formula & symmetry & method & remark & result & experimental value \\
\hline
monoclinic BaIrO₃ & C2/m & r2SCAN & the magnetic order is undecided & maximum local magnetic moment 0.29 μ_B; saturation magnetic polarisation J_s 0.00 T; magnitude of the spin polarization at the Fermi level 0.00 %; energy of the lowest non-ferromagnetic order relative to the ferromagnetic state -1 meV per magnetic atom & net moment 0.006 μB/atom (a weak ferromagnet's, saturated only at 20 T, at 5 K) \\
La₃Mg₃Ni₂Zn & P6̄2m & r2SCAN & - & magnetic moment per atom 0.00 μB/atom & - \\